Simulation summary

At the PET-OMAD-S (machine-learned potential) level, InGa₃N₃As (P3m1, no. 156) (on the lattice of InAl3N3As) (remark: without LO-TO splitting) shows a top optical phonon of 655 cm⁻¹. At the HSE06 level, the thallium rhodium fluoride TlRhF₆ (R3̄, no. 148) (remark: without LO-TO splitting) shows a top optical phonon of 587 cm⁻¹. At the GFN1-xTB (tight binding) level, 8H-SiC (P6₃mc, no. 186) (remark: without LO-TO splitting) shows a top optical phonon of 778 cm⁻¹. Experiment gives SiC (3-layer polytype, F-43m) a highest zone-centre phonon of 795 cm⁻¹ (Raman). At the PBEsol level, B3 AlSb (remark: without LO-TO splitting) shows a top optical phonon of 312 cm⁻¹. Experiment gives AlSb (F-43m) a highest zone-centre phonon of 319 cm⁻¹ (infrared reststrahlen reflectivity). According to PBEsol, In₄AsBi₃ (P4̄3m, no. 215) (remark: without LO-TO splitting) has a top optical phonon of 181 cm⁻¹. According to SevenNet-l3i5 (machine-learned potential), B19 TiPd (Pmma, no. 51) (+2.25% shear strain between [001] and [100]) (remark: without LO-TO splitting) has a top optical phonon of 197 cm⁻¹. At the PBEsol level, Hg₅SeTe₄ (R3m, no. 160) (remark: without LO-TO splitting) shows a top optical phonon of 158 cm⁻¹. According to PBEsol, Zr₂Ta₂SiGe (Imma, no. 74) (-1% biaxial strain in the (001) plane) (remark: without LO-TO splitting) has a top optical phonon of 352 cm⁻¹.